{"compound": "K2AgVS4", "space_group": "#70", "method": "r²SCAN+SOC", "r2SCAN gap with SOC [eV]": 1.53}
{"compound": "gallium phosphate", "space_group": "#148", "method": "r²SCAN+SOC", "r2SCAN gap with SOC [eV]": 5.60, "experiment": "GaPO4 (P3121): band gap 7.1 eV"}
{"compound": "SeS2", "space_group": "P1", "method": "r²SCAN+SOC", "r2SCAN gap with SOC [eV]": 1.74}
{"compound": "Y2ZnTiO6", "space_group": "#14", "method": "r²SCAN+SOC", "r2SCAN gap with SOC [eV]": 3.48}